Computed values

Task: estimate the LDA result for Al2Co4NbTi [Pmm2, no. 25] (under uniaxial strain of +2% in the [001] direction).
Answer: density of states within about 0.2 eV of the Fermi level 0.962 states/eV per atom

Q: What does PET-OMAD-S (machine-learned potential) give for TaK2Cl6 [Fm-3m, no. 225] (external pressure of 2 GPa)?
A: The volume is 23.8 Å³/atom.
As measured, TaK2Cl6 (Fm-3m) at ambient pressure has a volume of 27.72 Å³/atom (293 K, diffraction).

Q: What does MACE-MPA-0 (machine-learned potential) give for RbLaGe2O6 [P4/mmm]?
A: The energy of formation is -2.20 eV/atom.

Q: What does GFN1-xTB (tight binding) give for Ga2InN3 [I-4m2, no. 119] (-2% equibiaxial strain in (001))?
A: The volume is 13.9 Å³/atom.

Task: estimate the MACE-MPA-0 (machine-learned potential) result for NiRuGeSi [Pmn21, no. 31] (under uniaxial strain of -1% in the [100] direction).
Answer: energy relative to the unstrained cell 0.470 meV/atom and uniaxial stress, positive in tension -1.113 GPa

Task: estimate the GGA-PBEsol result for InPd2Ni2Au2Ge [P3m1, no. 156] (external pressure of 1.5 GPa).
Answer: volume 15.1 Å³/atom

Task: estimate the GGA-PBE result for LiAu3 [I4/mmm] (+1.5% biaxial strain in the (001) plane).
Answer: volume 17.0 Å³/atom
Experimentally, unstrained LiAu3 (Pm-3m) has a volume of 15.68 Å³/atom (diffraction).

Q: What does HSE06@PBE give for SnGe2Si3N8 [C2/m, no. 12]?
A: The calculated band gap is 2.49 eV.

Task: estimate the vdW-DF-C09 result for MgZnO2 [Ima2] (+2.25% uniaxial strain along [010]).
Answer: volume 12.1 Å³/atom

Task: estimate the MACE-MPA-0 (machine-learned potential) result for Ru2ZrSrSi2 [P4mm, no. 99].
Answer: energy of formation -0.59 eV/atom

Q: What does LDA give for In4Se3S [P3m1, no. 156] (remark: doubtful: it includes the strain energy of another functional's geometry)?
A: The energy of formation is -0.50 eV/atom.

Task: estimate the PBE+D3(BJ) result for W4S5Se3 [P3m1, no. 156].
Answer: lattice constant a 3.200 Å, lattice constant c 24.77 Å, density 8.564 g/cm³, mean distance to the nearest neighbour 2.441 Å, shortest distance from W to its first shell of neighbours 2.409 Å and longest distance from W to its first shell of neighbours 2.529 Å

Task: estimate the GW (G0W0 from PBEsol) result for orthorhombic NbKO3.
Answer: calculated smallest direct gap 4.177 eV

Q: What does LAK give for Bi2ScBO6 [R3, no. 146]?
A: The hole mass (harmonic mean over directions) is 1.422 m_e.

Q: What does LDA give for GaScN2 [P3m1, no. 156]?
A: The hole mass (harmonic mean over directions) is 2.213 m_e.

Task: estimate the PET-MAD-S 1.6 (machine-learned potential) result for InGa3N4 [Pm-3m, no. 221].
Answer: bulk modulus 235 GPa

Task: estimate the GGA-PBE result for GaYN2 [P3m1, no. 156].
Answer: shear modulus (Hill average) 37.57 GPa, Young's modulus (Hill average) 101.9 GPa, elastic constant C11 174.2 GPa, elastic constant C12 82.77 GPa and elastic constant C13 94.82 GPa

Q: What does GGA-PBE give for SnTiO4 [P-4m2, no. 115]?
A: The density is 5.796 g/cm³, the mean distance to the nearest neighbour is 1.973 Å, the lattice constant a is 3.487 Å, the lattice constant c is 5.433 Å and the mean distance from the Ti site to its 4 nearest neighbours is 1.936 Å.

Task: estimate the PET-OMAD-S (machine-learned potential) result for GaInY2O6 [R3, no. 146] (external pressure of 16 GPa).
Answer: volume 11.6 Å³/atom

Task: estimate the LAK result for Al5PAs4 [I-4m2].
Answer: energy of formation -0.62 eV/atom

Task: estimate the GGA-PBEsol result for AlGaIn2Se6 [R3, no. 146].
Answer: volume 23.1 Å³/atom

Q: What does GGA-PBE give for WCuS3Se [P3m1, no. 156] (external pressure of 3 GPa)?
A: The density of states within about 0.2 eV of the Fermi level is 0.615 states/eV per atom.

Q: What does GGA-PBE give for SiSn [Amm2, no. 38]?
A: The lattice constant a is 4.275 Å, the lattice constant b is 8.579 Å, the lattice constant c is 12.19 Å, the density is 4.363 g/cm³ and the mean distance to the nearest neighbour is 2.577 Å.

Q: What does r²SCAN give for shandite (Pb2Ni3S2) (under biaxial strain of +2% in the (0001) plane, other dimensions fixed)?
A: The energy relative to the unstrained cell is 5.621 meV/atom and the mean in-plane stress, positive in tension is 2.610 GPa.

Q: What does r²SCAN give for ZnFe2Se4 [Fd-3m] (remark: not the ground state)?
A: The calculated band gap is 0.00 eV.

Task: estimate the mBJ result for K2CdSe2O6 [R-3m] (-0.5% biaxial strain in the (0001) plane).
Answer: calculated smallest direct gap 5.343 eV

Task: estimate the PBE+D3(BJ) result for Sn3VS4Se4 [P-3m1, no. 164] (-3% [1-100] uniaxial strain, lateral dimensions fixed).
Answer: mean distance to the nearest neighbour 2.555 Å, shortest distance from S to its first shell of neighbours 2.541 Å and longest distance from S to its first shell of neighbours 2.574 Å

Q: What does GGA-PBEsol give for InAl2BP4 [P3m1] (-0.75% uniaxial strain along [0001]) (remark: without LO-TO splitting)?
A: The top optical phonon is 682 cm-1.

Task: estimate the r²SCAN result for AlP2 [P6/mmm, no. 191] (remark: doubtful).
Answer: density of states within about 0.2 eV of the Fermi level 0.399 states/eV per atom

Q: What does GGA-PBEsol give for Zn3Cd2MgO6 [Cm, no. 8] (+3% [001] uniaxial strain, lateral dimensions fixed)?
A: The mean distance to the nearest neighbour is 2.023 Å, the shortest distance from Cd to its first shell of neighbours is 2.175 Å and the longest distance from Cd to its first shell of neighbours is 2.216 Å.

Q: What does WC give for Ni2PtFe [Pmmm, no. 47] (-0.8% equibiaxial strain in (001))?
A: The net moment is 1.07 μB/atom.

Q: What does PET-OMat-S (machine-learned potential) give for Al4P2AsSb [Cm, no. 8]?
A: The energy of formation is -0.43 eV/atom.